DFT results

At the r²SCAN level, Hf1 Sb1 Zr1 in Pnma shows a V/N of 22.3 Å³ per atom. According to r²SCAN, Hf1 N2 Zr1 in I4_1/amd has a V/N of 11.8 Å³ per atom. At the r²SCAN level, Cd1 Ni1 in Fd-3m shows a V/N of 15.2 Å³ per atom. In the lab, Cd1 Ni1 (Fd-3m) shows a volume of 15.41 Å³/atom (293 K, diffraction). At the r²SCAN level, Zr2Ni in Fd-3m shows a V/N of 18.9 Å³ per atom. Experiment gives Zr2Ni (I4/mcm) a volume of 18.32 Å³/atom (diffraction). At the r²SCAN+rVV10 level, Ga8 Ge15 Sr4 in R3 shows a V/N of 22.6 Å³ per atom. At the GGA-PBEsol level, Cu1 Rh3 Y2 in R-3m shows a V/N of 16.8 Å³ per atom. According to r²SCAN+rVV10, Ag2 Hg1 S1 Se3 Si1 in Cm has a V/N of 24.2 Å³ per atom. At the r²SCAN+rVV10 level, Be1 Dy3 S7 Zr1 in P6_3 shows a V/N of 20.6 Å³ per atom. At the r²SCAN level, B1 Pt3 Sc1 in P4/nmm shows a V/N of 15.0 Å³ per atom. According to r²SCAN+rVV10, B1 Re2 in P6_3/mmc has a V/N of 11.9 Å³ per atom. According to GGA-PBEsol, WPtP in Pnma has a V/N of 14.3 Å³ per atom. According to r²SCAN+U, Cr1 F2 Mg1 O8 P2 V1 in P-1 has a V/N of 11.6 Å³ per atom. According to r²SCAN+rVV10, Si3O6I in C2/m (no spin) has a V/N of 19.7 Å³ per atom. According to r²SCANh, Lu3 Na1 O12 Rb4 Ta2 in P222_1 has a V/N of 16.7 Å³ per atom. According to r²SCAN+rVV10, B1 Os3 Pa1 in Pm-3m has a V/N of 14.8 Å³ per atom. At the HSE level, Bi1 In7 Sb2 Te6 in P1 shows a V/N of 36.5 Å³ per atom. According to HSEsol, Al1 As3 Te6 in Pm has a V/N of 27.6 Å³ per atom. According to r²SCAN+rVV10, As1 In2 P1 in P3m1 has a V/N of 26.8 Å³ per atom. According to r²SCAN, Th2Zn17-type Dy2Zn17 has a V/N of 15.4 Å³ per atom. As measured, Dy2Zn17 (R-3m) has a volume of 16.04 Å³/atom (diffraction). At the r²SCAN+U level, Bi2 Co1 Mn1 O6 in R3 shows a V/N of 12.0 Å³ per atom. At the r²SCAN level, Al1 Ga2 Mn5 in I4/mmm shows a V/N of 14.0 Å³ per atom. According to r²SCAN+rVV10, Cs1 P2 Sc1 Se6 in P2_12_12_1 has a V/N of 27.3 Å³ per atom. According to r²SCAN, Li10ZnP4 in P-43m has a V/N of 13.6 Å³ per atom. At the r²SCAN level, Li1 Ni6 O7 in R-3 shows a V/N of 8.8 Å³ per atom. According to r²SCAN+D4, O4 Se1 Zr1 in Pnma has a V/N of 14.9 Å³ per atom. At the r²SCAN level, BaSm2PtO5 in P4/mbm shows a V/N of 14.7 Å³ per atom. When it is measured, the volume is 14.64 Å³/atom (diffraction). At the r²SCAN+rVV10 level, Ru1 S1 Te1 in P2_13 shows a V/N of 18.3 Å³ per atom. According to r²SCAN, Ba6 O8 Pb1 in Fm-3m has a V/N of 21.3 Å³ per atom. At the r²SCAN level, B2 TiOs in Pm-3m shows a V/N of 14.6 Å³ per atom. In the lab, TiOs (Pm-3m) shows a volume of 14.61 Å³/atom (diffraction). According to r²SCAN+D4, Pt1 Se1 in P4_2/mmc has a V/N of 21.4 Å³ per atom. At the r²SCAN level, N3 Ta1 Ti4 in Cmcm shows a V/N of 11.6 Å³ per atom. At the r²SCAN+rVV10 level, BaGa(BO3)F2 in P63/m shows a V/N of 12.2 Å³ per atom. Experiment gives it a volume of 12.54 Å³/atom (diffraction).